First-principles data

Q: What does DFT-LDA give for Ag2ZnI4 (silver tetraiodozincate) (I-4, no. 82)?
A: The average volume per atom is 32.7 A^3/atom.

Q: What does HSE06 hybrid DFT give for In2Al2NAs3 (P3m1, no. 156)?
A: The average volume per atom is 22.2 A^3/atom.

Q: What does AM05 give for Sr2LuPO6 (Fm-3m)?
A: The average volume per atom is 11.7 A^3/atom.

Q: What does HSE06 hybrid DFT give for rock-salt titanium carbide (Fm-3m, no. 225)?
A: The average volume per atom is 10.0 A^3/atom.
Measurements on it find a volume of 10.13 Å³/atom (diffraction).